Computed values

| Compound | Space group | Theory | Cell parameter a [Å] | Unit-cell parameter b [Å] | Unit-cell parameter c [Å] | Crystal density [g/cc] | Mean distance to the closest neighbouring atom [Å] | Interaxial angle β in the conventional cell [°] | expt. |
|---|---|---|---|---|---|---|---|---|---|
| VP2O7 | P21 | PBE | 4.858 | 8.113 | 6.883 | 2.847 | 1.573 | 104.7 | a = 4.772, b = 7.871, c = 6.862 Å (powder, diffraction, on the paper's own axes) |